DFT results

* CdHgS2 in R3m, pressure: 1.5 GPa: PET-OMat-S (machine-learned potential) V/N 25.8 Å^3/atom
* Sr4BiAs in Cmcm: r2SCAN+SOC V/N 36.3 Å^3/atom
* Pb2C in I-4m2: r²SCAN V/N 25.0 Å^3/atom
* HfTiNb8 in Cmmm: GGA-PBEsol V/N 17.7 Å^3/atom
* Sr2PdCu in R3m: MS0 V/N 32.4 Å^3/atom
* Pt2ZrS4Te2 in P3m1: rVV10 V/N 22.7 Å^3/atom
* ZrTaIr2 in Pm: SevenNet-l3i5 (machine-learned potential) V/N 17.5 Å^3/atom
* YInI4 in C2/m: LDA V/N 39.3 Å^3/atom
* CdB2GeO6 in R-3: r²SCAN V/N 9.7 Å^3/atom
* LiSrP in P-6m2: SevenNet-l3i5 (machine-learned potential) V/N 22.6 Å^3/atom
* Ga3AlN4 in P3m1: LDA V/N 10.9 Å^3/atom
* InScAu2Si2 in P-6m2: LDA V/N 17.5 Å^3/atom
* Cu2SbPS8 in C2: LDA V/N 21.5 Å^3/atom
* RbCsAu4P2 in I-4m2: LDA V/N 30.5 Å^3/atom
* ScMg3AlO6 in R3m: MACE-MPA-0 (machine-learned potential) V/N 11.6 Å^3/atom
* InAl2Sb3 in I-4m2: PET-OMAD-S (machine-learned potential) V/N 30.8 Å^3/atom
* Mg2Zn3Se4Te in R3m: GGA-PBEsol V/N 25.0 Å^3/atom
* Ag2CdSnS2Se2 in Fmm2: PET-OMat-S (machine-learned potential) V/N 27.0 Å^3/atom
* MoNb2S6 in R-3: rVV10 V/N 19.3 Å^3/atom
* Zr4Nb4SiGe3 in I4mm: r²SCAN V/N 18.6 Å^3/atom
* Pb3CaTe4 in Cmmm: PET-MAD-S 1.6 (machine-learned potential) V/N 34.5 Å^3/atom
* TiWS2Te2 in P-6m2: r2SCAN+rVV10 V/N 22.3 Å^3/atom
* Ba2SrCaO4 in P2/m: MACE-MPA-0+D3(BJ) (machine-learned potential) V/N 18.2 Å^3/atom
* ScPt2Cd in I-4m2: HSE V/N 17.0 Å^3/atom
* SrThCl6 in R-3: r2SCAN+D4 V/N 31.9 Å^3/atom
* TiIrMgAl in F-43m: BLYP V/N 15.7 Å^3/atom
* BaSn2 in P-3m1: GAM V/N 39.5 Å^3/atom; vs experimental value: volume 34.65 Å³/atom (293 K, diffraction)
* RbLi2BiBr5Cl in P1: r²SCAN V/N 34.3 Å^3/atom
* Co2RuSi2 in Fmmm: LDA V/N 11.8 Å^3/atom
* CSi4 in I-4m2: LDA V/N 15.4 Å^3/atom
* CdHgSTe in R3m: r2SCAN+D3(BJ)-ATM V/N 29.9 Å^3/atom
* Cs2PbF2At2 in I4/mmm, pressure: 1.5 GPa: r2SCAN+SOC V/N 33.3 Å^3/atom